Computed values

DFT-PBE predicts that CsCl-type OsZr has a formation energy of -0.5 eV per atom.
DFT (r2SCAN) gives Sn3IrLa (space group P4/nmm, no. 129) a calculated band gap of 0.0 eV.
Our DFT code (PBEsol) gives Si: silicon with 2 B, 1 F and 1 H added, and 1 Si removed, in charge state −1, structure 50eff6 an energy from the start of 0.55 eV.
r2SCAN+rVV10 gives KOH (space group Cmc21) a formation energy of -1.5 eV per atom. In the lab, KOH (P21/m) shows a formation enthalpy of -424.7 kJ/mol (298 K).
DFT (r2SCAN) predicts that the (001) surface of ZrPd2 (space group I4/mmm) has a work function of 4.5 eV.
DFT-PBEsol predicts that Pb3ZnGe5O14 (space group P321) has a calculated least direct gap of 2.74 eV.
r2SCAN+rVV10 gives spinel Al2MgS4 a net magnetic moment of 0.0 μB per atom.
VASP (PBEsol) gives 10^20.7 cm⁻³ Zn-doped CuGaSe2 from growth at 800 °C, Cu share 1 and anion share 1 an acceptor level of 0.0408 eV, a log10 of the compensating charge per cm³ of 19.92 and a supersaturation of -0.241 eV.
DFT (r2SCAN) predicts that cubic WC has a volume of 10 Å³ per atom. When WC (P-6m2) is measured, the volume is 10.38 Å³/atom (diffraction).
r2SCAN+rVV10 predicts that the (10-11) surface of BaAu2 (space group P6/mmm) has a work function of 2.8 eV.
DFT (r2SCAN) predicts that the (100) surface of AcRuSi3 (space group I4mm) has a surface energy of 1.3 J/m².
DFT (r2SCAN) predicts that SnPt2Sb (space group Pmma, no. 51) has a density of 12.74 g/cm³, an energy above competing phases of 11 meV/atom, a cohesive energy of 4.81 eV/atom and a states at Fermi level of 0.43 per eV per atom.